compound  symmetry  theory  V/N [A^3/atom]  expt.
Sr3Tc4O12  R-3m  r2SCAN  12.5  -
GaSi2Sb  Cc  r2SCAN+rVV10  23.9  -
LaHfNbO₅  #61  r2SCAN+rVV10  12.8  -
Fe₂Au₅As₃  #14  r2SCAN+rVV10  16.3  -
GaNb₃N₆  #22  r2SCAN  11.0  -
Bi2Sb  C2/m  r2SCAN+rVV10  34.0  -
majindeite (Mg₂Mo₃O₈)  -  r2SCAN+U  11.0  volume = 10.93 Å³/atom (293 K, diffraction)
Ba2NiTaO6  Fm-3m  r2SCAN  13.0  -
Cs₂KCr₃H₁₂  #166  r2SCAN  13.4  -
SbSe₂  #12  r2SCAN+rVV10  29.4  -
LaMo₂O₆  #12  r2SCAN+U  13.6  -
Hf₂SiN₄  #62  r2SCAN  11.9  -
CuSn₂O₃  #139  r2SCAN+rVV10  12.7  -
CaAlSn₅  #143  r2SCAN  31.6  -
Nb₃CrGaN  #198  r2SCAN  14.4  -
GdPaO₄  #166  r2SCAN  13.3  -